YGG (YGG) / r²SCAN / average volume per atom 11.6 Å^3/atom [lab value: volume = 11.55 Å³/atom (diffraction)]
β-HfMo2O8 (space group C2/c) / r²SCAN / average volume per atom 12.9 Å^3/atom
hexagonal COsV₂(101̄1) surface (space group P6₃/mmc, no. 194) / r²SCAN / surface energy γ 2.91 J m-2
marcasite-type osmium diphosphide(1 0 1) surface (space group Pnnm, no. 58) / r²SCAN / surface energy γ 1.78 J m-2
RbIn4 (space group I4/mmm), (102) surface / r²SCAN / surface energy γ 0.48 J m-2
Ca2BiMnO6 (space group P21/c), (112) surface / r²SCAN / surface energy γ 0.68 J m-2
triclinic Bi₆CaO₂₀V₄ (space group P1̄, no. 2) / HSE / average volume per atom 15.1 Å^3/atom
HgCd2Se2S (space group Cmc21) / r2SCAN+rVV10 / average volume per atom 27.4 Å^3/atom
BiTh2N2 (space group I4/mmm) / derived from the RPA on the volume (on r2SCAN's orbitals) / RPA-calculated Th mass loading per unit volume 6.69 g cm⁻³
tetragonal HgK₂SnTe₄ (space group I4̄2m, no. 121) / HSE / computed E_gap 1.18 eV
V5Sb4 (space group I4/m) / r²SCAN / maximum local magnetic moment 1.86 μ_B / magnetisation μ0M 0.36 T / magnitude of the spin polarisation of the Fermi-level density of states 17 %
tetragonal B₂FeMn₂ (space group P4/mbm, no. 127) / r²SCAN / enthalpy of formation -0.34 eV atom⁻¹